First-principles data

[SevenNet-0 (machine-learned potential)] lutetium tantalate (LuTaO4) (Pc, #7): atomic volume = 12.3 Å³/atom [experiment: LuTaO4 (P2/c): volume = 11.92 Å³/atom (diffraction)]
[DFT (PBE)] BaSrSb4O12 (P2/m), -0.75% biaxial strain in the (001) plane: electron band mass = 0.42 mₑ